pyrite-type NiAs2 (Pa-3): theory against experiment

Density. In the lab it is 7.24 g/cm³ (pyrite, 298 K). Calculations give 7.436 g/cm³ with GGA-PBEsol, 7.29 g/cm³ with r²SCAN, 7.113 g/cm³ with GGA-PBE and 7.628 g/cm³ with LDA.

Lattice constant a. Experiment gives 5.763 Å (pyrite, 298 K) and 5.77 Å (diffraction). Calculations give 5.711 Å with GGA-PBEsol, 5.796 Å with GGA-PBE, 5.748 Å with r²SCAN and 5.663 Å with LDA.

Volume. Measurements give 16.01 Å³/atom (diffraction). Calculations give 16.23 Å³/atom with GGA-PBE, 15.52 Å³/atom with GGA-PBEsol, 15.59 Å³/atom with PET-OMAD-S (machine-learned potential), 15.84 Å³/atom with r²SCAN, 16.16 Å³/atom with SevenNet-l3i5 (machine-learned potential), 16.17 Å³/atom with PET-OMat-S (machine-learned potential), 16.3 Å³/atom with PW91, 16.19 Å³/atom with SevenNet-0 (machine-learned potential), 15.11 Å³/atom with LDA and 15.99 Å³/atom with MACE-MPA-0 (machine-learned potential).